{"compound": "Ta2O5", "space_group": "Pmmn", "experimental value": "Ta2O5 (Pmmm): volume = 12.73 Å³/atom (diffraction)", "method": "r²SCAN", "volume per atom [Å3/atom]": 13.8}
{"compound": "Th4As3Se", "space_group": "Pmmm", "method": "r2SCAN+rVV10", "magnetic moment per atom [μ_B/atom]": 0.00}
{"compound": "Sr3Al2O6(11-20) surface", "space_group": "R-3m, No. 166", "method": "r2SCAN+rVV10", "remark": "a learned potential puts a cut that couldn't be used 1.03 J/m² lower; the crystal distorts in a learned potential", "ionisation energy I at the semilocal level [eV]": 4.17, "χ (semilocal DFT) [eV]": 0.26}
{"compound": "MgCoO2", "space_group": "P4/mmm", "method": "r2SCAN+U+rVV10", "formation energy [eV per atom]": -2.14}